Simulation summary

Q: What does HSE06@PBE give for LiNaS2 [P63/mmc] (+1.5% biaxial strain in the (0001) plane)?
A: The calculated direct band gap is 2.094 eV.

Task: estimate the MACE-MPA-0+D3(BJ) (machine-learned potential) result for Al7As4Sb3 [R3m] (-4.5% biaxial strain in the (0001) plane).
Answer: ΔE vs. the undeformed cell 43.74 meV per atom and average in-plane stress (tensile positive) -6.332 GPa

Task: estimate the LDA result for Ni [Fm-3m].
Answer: θD from the mean sound velocity 541.9 K
Experimentally, it has a Debye temperature of 375 K (fcc, mean value).

Task: estimate the GGA-PBEsol result for TiTa2Al9 [Fmmm] (+1.5% biaxial strain in the (001) plane) (remark: without LO-TO splitting).
Answer: highest optical phonon frequency at Γ 362 cm-1

Q: What does optB88-vdW give for MgSnO3 [R3m] (+1% biaxial strain in the (0001) plane)?
A: The cell volume per atom is 14.0 Å³ per atom.

Q: What does GFN1-xTB (tight binding) give for C3Si2 [R3m] (-3% biaxial strain in the (11-20) plane, other dimensions held)?
A: The ΔE vs. the undeformed cell is 35.35 meV per atom and the average in-plane stress (tensile positive) is -19.75 GPa.

Task: estimate the GGA-PBEsol result for D019 SnTi3 (at 12 GPa).
Answer: mean density of states in a window of roughly ±0.2 eV centred on EF 0.953 states/eV per atom and melting temperature Tm 2134 K
When SnTi3 (P63/mmc) at ambient pressure is measured, the melting point is 1670 °C, or 1943 K.

Task: estimate the PET-MAD-S 1.6+D3(BJ) (machine-learned potential) result for wurtzite aluminum antimonide (-2.25% biaxial strain in the (10-10) plane).
Answer: cell volume per atom 28.2 Å³ per atom
When unstrained AlSb (F-43m) is measured, the volume is 28.86 Å³/atom (diffraction).

Q: What does GGA-PBE give for BiNa3O4 [I-42m]?
A: The electron effective mass is 0.52 m_0.

Task: estimate the GGA-PBEsol result for zinc metasilicate [Imm2] (-1.2% uniaxial strain along [100]).
Answer: electron effective mass 0.34 m_0

Q: What does GGA-PBEsol give for AsNa [P212121] (at 2 GPa)?
A: The cell volume per atom is 22.3 Å³ per atom.

Q: What does rev-vdW-DF2 give for BiCuInSn [P3m1] (remark: doubtful)?
A: The average Fermi velocity is 8.347 10⁵ m/s.

Task: estimate the PBE+D3(BJ) result for ReS8W3 [Pmm2] (+2.4% uniaxial strain along [001]).
Answer: mean density of states in a window of roughly ±0.4 eV centred on EF 0.216 states/eV per atom, ΔE vs. the undeformed cell 5.779 meV per atom and uniaxial tensile stress (negative in compression) 4.437 GPa

Q: What does CHGNet 0.3.0+D3(BJ) (machine-learned potential) give for Cd7HgS8 [Cm]?
A: The cell volume per atom is 25.4 Å³ per atom.

Task: estimate the PET-OMAD-S (machine-learned potential) result for LiCl [F-43m].
Answer: formation enthalpy -1.85 eV atom⁻¹
Experimentally, LiCl (Fm-3m) has a formation enthalpy of -408 kJ/mol (298 K).

Q: What does GGA-PBEsol give for SiSn [R-3m]?
A: The bulk modulus B0 is 53 GPa.